Computed values

When the Cd$_2$AsCl (11-20) surface (P3m1, no. 156) (film 6.6 angstroms in thickness) is calculated with DFT-PBEsol, the average nearest-neighbor distance is 2.552 Å, the height difference between the highest and lowest nuclei in the film is 5.101 Å and the shortest interatomic distance d$_{min}$ is 2.502 Å.
When substitutional Sb on the Ta site (Sb$_\text{Ta}$) in ZrTaTe$_4$ (P-3m1, no. 164) (1 in every 4 substituted) is calculated with DFT-PBE, the DOS within ~0.4 eV of E$_F$ is 0.384 states/eV per atom.
We ran WC on substitutional Nb on the Ti site (Nb$_\text{Ti}$) in ordered Zr$_{0.5}$Ti$_{0.5}$O$_2$ (P2$_1$, no. 4) (1 in every 4 substituted) and found that its calculated widest gap in the density of states around E$_F$ is 2.452 eV and its calculated HOMO-LUMO gap is 0.000 eV. In experiments on undoped Zr0.5Ti0.5O2 (alloy, Pbcn), the band gap is 3.65 eV (diffuse reflectance at room temperature).
When the TaWO$_4$ (110) surface (I4$_1$md, no. 109) (film 9.8 angstroms in thickness) is calculated with DFT-PBEsol, the surface energy per unit area is 1.45 J/m2.
When ZnSn$_3$O$_4$ (I4mm, no. 107) is calculated with PBE+D3(BJ)+U, the calculated lowest direct bandgap is 1.946 eV.
We ran PBE+D3(BJ) on a neutral Te-on-Sb antisite (Te$_\text{Sb}$) (site 1 of 2) in ordered BiSbS$_{1.5}$Te$_{1.5}$ (Cm, no. 8) (cell size N$_{atoms}$ = 30) and found that its mean outward NN displacement Δr around the defect is 0.032 Å and its maximum change in position of a host atom is 0.200 Å.
When the Hf$_5$TiC$_6$ (100) surface (C2/m, no. 12) (film 9.7 angstroms in thickness) is calculated with PET-MAD-S 1.6 (machine-learned potential), the surface energy per unit area is 3.75 J/m2.
We ran DFT-PBE on the LiAuAsCl (010) surface (Pmmn, no. 59) (film 11.9 angstroms in thickness) and found that its calculated VBM–CBM gap is 0.00 eV.
We ran revPBE on the (001) surface of rock-salt InN (Fm-3m) (11.6 Å film) (remark: doubtful) and found that its vacuum work function is 4.05 eV.
We ran DFT-PBEsol on Pd$_3$PtS$_4$ (Fmmm, no. 69) and found that its K$_0$ is 122 GPa.
When GeBiSbSe$_4$ (R3m, no. 160) is calculated with rev-vdW-DF2, the heat of formation is -0.28 eV/atom.
We ran DFT-PBE on a neutral N-site vacancy (V$_\text{N}$) (next to 3 Al and 1 Ga) in Ga$_2$AlN$_3$ (P6$_3$mc, no. 186) (cell size N$_{atoms}$ = 48) (remark: doubtful) and found that its net spin magnetic moment per cell is 0.438 μB and its highest spin magnetic moment among all atomic sites is 0.013 μB.
When IrPd (R-3m, no. 166) is calculated with PET-OMat-S (machine-learned potential), the V/N is 14.8 Å³/atom.
We ran DFT-PBEsol on substitutional Al on the Pb site (Al$_\text{Pb}$) in PbTiO$_3$ (P-1, no. 2) (1 in every 8 substituted) (remark: doubtful: it includes the strain energy of another functional's geometry) and found that its substitution energy is -1.72 eV.
When BiAsSb$_2$S$_6$ (Cm, no. 8) is calculated with r2SCAN+D3(BJ), the calculated VBM–CBM gap is 1.02 eV.
We ran PET-OMAD-S+D3(BJ) (machine-learned potential) on ordered Sc$_{0.4}$In$_{0.2}$Al$_{0.2}$Ga$_{0.2}$N (Cm, no. 8) and found that its V/N is 10.4 Å³/atom.
When a sheet of Mo2S3Se (P2/m) (2 layers) is calculated with HSE06@PBE, the calculated VBM–CBM gap is 1.73 eV. Experiment gives Mo2S3Se (alloy, P63/mmc) an optical gap of 1.79 eV (1 layer, photoluminescence).
We ran DFT-HSE06 on Ge2N2O (Cmc21) and found that its calculated VBM–CBM gap is 4.38 eV.
When a film with its surfaces parallel to the (100) planes of MgF$_2$ (approximately 9 Å thick, with H on the outermost F sites) is calculated with HSE06@PBE, the VBM depth below vacuum is 7.42 eV.
When YScN$_2$ (P4/nmm, no. 129) is calculated with DFT-HSE06, the calculated VBM–CBM gap is 1.04 eV.
When ordered LiAl$_{0.25}$Ga$_{0.75}$O$_2$ (P1, no. 1) is calculated with r2SCAN+rVV10 (remark: doubtful: it includes the strain energy of another functional's geometry), the heat of formation is -2.46 eV/atom.
When the (11-20) surface of 15R-ZnS (R3m) (7.6 Å film) is calculated with DFT-r2SCAN, the electron affinity is 3.21 eV. When ZnS (phase not stated) is measured, the electron affinity is 3.9 eV (300 K).
We ran DFT-PBE on substitutional Ge on the As site (Ge$_\text{As}$) in La$_6$GaAs (P4/mmm, no. 123) (1 in every 4 substituted) and found that its unit-cell parameter a is 4.916 Å, its cell parameter along the c axis is 9.801 Å, its ⟨d$_{NN}$⟩ (dopant site, 12-fold coordination) is 3.458 Å and its volume change per atom is 0.348 %.
We ran vdW-DF2 on the Ni$_2$B (101) surface (I4/mcm, no. 140) (film 6.4 angstroms in thickness) and found that its vacuum work function is 4.81 eV.